First-principles data

Compound; Space group; Case; Functional; Remark; Mean electron effective mass [m_e]; experiment
tetragonal CdAgCsSe2; I-4m2; -; mTASK; -; 0.32; -
face-centered cubic Ar; -; -0.8% equibiaxial strain in (111); HSE06+D3; -; 0.60; unstrained Ar (solid, Fm-3m): electron mass = 0.45 m_e (from Wannier series of CH3I impurity, impurity exciton spectra)
trigonal La2Cs2TeSe3; P3m1; -; hybrid DFT (HSE06); -; 0.54; -
LiYTi2O6; R3; -; DFT-PBEsol; doubtful; 2.55; -
trigonal ScBaO6I; P312; -; DFT-PBEsol; -; 0.66; -
monoclinic CrLi2Br4; C2/m; under biaxial strain of +1.6% in the (010) plane, other dimensions fixed; DFT-PBEsol; -; 1.20; -
monoclinic Mg3Sr2BaO6; C2; under +1.5% shear between [100] and [010]; r2SCAN+D3(BJ)-ATM+SOC; -; 0.43; -
ZnO; -; -2.4% equibiaxial strain in (10-10); DFT (r2SCAN); -; 0.19; unstrained ZnO (P63mc): electron mass = 0.24 mₑ
rhombohedral Ga2Mg3O6; R3m; -; DFT (r2SCAN); -; 0.31; -
trigonal Zn4Cd2S5Te; P3; -3% equibiaxial strain in (0001); DFT-PBEsol; -; 0.14; -
cubic He; Fm-3m; at p = 4.5 GPa; TM; -; 0.83; -
orthorhombic Al4B3As7; Imm2; -; DFT-PBEsol; doubtful; 0.29; -
triclinic SnLi2RbCsO4; P-1; -; DFT (r2SCAN); -; 0.46; -
monoclinic C4H4O2; P21; -; r2SCAN+D3(BJ)-ATM; -; 1.85; -
monoclinic BiCaSe2Br; C2/m; -0.75% equibiaxial strain in (001); DFT-PBEsol; -; 0.27; -
tetragonal CTe2; P42/mnm; -; DFT (LDA); doubtful; 0.98; -
trigonal AlPSnS; P3m1; -; LDA+SOC; doubtful; 0.40; -
CsLuCl2Br2; R3m; at 2 GPa; DFT-PBEsol; doubtful; 1.33; -
cubic YbKBr3; Pm-3m; -; DFT-PBEsol; -; 0.36; -
cubic PbCs2F6; Fm-3m; -; DFT (LDA); -; 1.02; -
tetragonal Au2SrF12; P-4m2; -; rev-vdW-DF2; -; 1.60; -
Li3GaN2; Ia-3; -3% biaxial strain in the (110) plane, other dimensions held; r2SCAN+D3(BJ); -; 0.38; -
tetragonal NbKO3; P4mm; -1% equibiaxial strain in (110); DFT (r2SCAN); doubtful; 0.43; -
C6H6BrN; P21/m; at 1.5 GPa; rVV10; doubtful: two programs disagree under rVV10; 2.93; -